H$_{4}$CuO$_{2}$Cl$_{2}$ in Pmna, #53, at 2.5 GPa by r2SCAN+rVV10 → magnetic moment 0.1 μB per atom
MgSn$_{2}$As$_{2}$ (magnesium tin arsenide) in Cmc2$_{1}$, #36 by PET-MAD-S 1.6 (machine-learned potential) → lowest Γ-point phonon frequency excluding acoustic modes (imaginary reported as negative) 30.57 cm^-1
RuCo$_{2}$NiAl$_{2}$ intermetallic in P3m1, #156 by hybrid DFT (HSE06) → mean density of states in a window of roughly ±0.2 eV centred on E$_{F}$ 0.297 states/eV per atom, spin polarisation of the electronic states near the Fermi level -13.34 %, largest atomic spin magnetic moment 1.659 Bohr magnetons
ZrSnPtSe6 in P3m1, +2% biaxial strain in the (0001) plane by rVV10 → mean density of states in a window of roughly ±0.2 eV centred on E$_{F}$ 0.169 states/eV per atom, E(ε) − E(0) 7.483 meV per atom, ⟨σ$_{∥}$⟩ (tension positive) 2.345 GPa
Sr$_{2}$SnGeP$_{4}$ in I$\bar{4}$, #82 by MACE-MPA-0 (machine-learned potential) → volume per atom 26 Å³/atom
W$_{2}$Zr$_{2}$Se$_{3}$Te$_{5}$ in P3m1, #156, on the lattice of W2Mo2Se3Te5 by r2SCAN+rVV10 → mean density of states in a window of roughly ±0.4 eV centred on E$_{F}$ 0.477 states/eV per atom
Mg$_{5}$Zr$_{3}$ intermetallic in I4/mmm, #139, -1.5% biaxial strain in the (001) plane by DFT (r2SCAN) → lattice strain Δd/d$_{0}$ of the (001) planes 2.097 %
C$_{8}$H$_{4}$N$_{2}$ in P2$_{1}$/c, #14, at 0.5 GPa by PET-OMat-S+D3(BJ) (machine-learned potential) → volume per atom 11 Å³/atom [experiment: C8H4N2 (P21/c) at ambient pressure: volume 11.77 Å³/atom (293 K, diffraction)]